Computed values

La$_3$IO$_8$ (Cmcm) | r2SCAN | formation energy: -2.6 eV per atom
Sr2MgAg2 (P4/mbm) | r2SCAN | formation energy: -0.2 eV per atom
GaRh$_2$Mg (P4/mmm) | r2SCAN | formation energy: -0.7 eV per atom
PtPd$_2$LaSi (P4mm) | r2SCAN | formation energy: -1.0 eV per atom
Zn$_4$Cu$_3$Ru (P4/mmm) | r2SCAN | formation energy: -0.1 eV per atom
Co$_2$Sc$_2$Ge (C2/c) | r2SCAN | formation energy: -0.5 eV per atom
Cs$_2$GeI$_4$ (I4/mmm) | r2SCAN+rVV10 | formation energy: -1.2 eV per atom
vanadium aluminum carbide (R$\bar{3}$m) | r2SCAN | formation energy: -0.5 eV per atom [lab value: V2AlC (P63/mmc): formation enthalpy = -188.3 kJ/mol (298 K, from measured equilibrium temperature)]
FeCuF$_6$ (R$\bar{3}$) | r2SCAN+U | formation energy: -2.1 eV per atom
RbK2TlF6 (P21/c) | r2SCAN | formation energy: -2.6 eV per atom
Zn$_5$Au$_2$Ba (Immm) | r2SCAN | formation energy: -0.3 eV per atom
Fe$_{11}$MoLa (Imm2) | r2SCAN | formation energy: 0.1 eV per atom